With rVV10, we obtain for SnGeSeTe (R3m) (+1% strain applied along the [0001] axis) a volume of 29.4 Å³ per atom. Calculations on CrPd12Sn3 (P4/mmm) with SevenNet-l3i5 (machine-learned potential) yield a volume of 16.2 Å³ per atom. Calculations on Zr8In4Cd3Ga (I4/mmm) (-1.5% strain applied along the [001] axis) with PET-OMAD-S (machine-learned potential) yield a volume of 20.5 Å³ per atom. With DFT-r2SCAN, we obtain for Cd5Se4Te (R3m) a volume of 30.1 Å³ per atom. With DFT-r2SCAN, we obtain for TaNb5P6 (Amm2) ((100) biaxial strain, ε = -2%) a volume of 15.5 Å³ per atom. Calculations on AlH3 (aluminum hydride) (R-3c) (P = 20 GPa) with vdW-DF-C09 yield a volume of 6.2 Å³ per atom. Experimentally, AlH3 (Pnnm) at ambient pressure has a volume of 9.52 Å³/atom (293 K, diffraction). Calculations on LaYSi2O7 (C2/m) (C2 order with 67% unlike pairs) with SevenNet-l3i5 (machine-learned potential) yield a volume of 14.1 Å³ per atom. With HSE06+D3, we obtain for C2H4N2O2 (P21/c) a volume of 8.8 Å³ per atom. When C2H4N2O2 (P21/c) is measured, the volume is 9.30 Å³/atom (diffraction). Calculations on Fe4AlSi3 (P4/mmm) ((100) biaxial strain, ε = -0.8%) with DFT-r2SCAN yield a volume of 10.3 Å³ per atom. Calculations on Sn2Cr3Te8 (C2/m) with MACE-MPA-0 (machine-learned potential) yield a volume of 30.3 Å³ per atom. With DFT-r2SCAN, we obtain for Hg3HfSe2Br6 (P21/c) a volume of 30.9 Å³ per atom. Calculations on Pd5AuCu8 (Amm2) (P = 5 GPa) with MACE-MPA-0 (machine-learned potential) yield a volume of 13.2 Å³ per atom.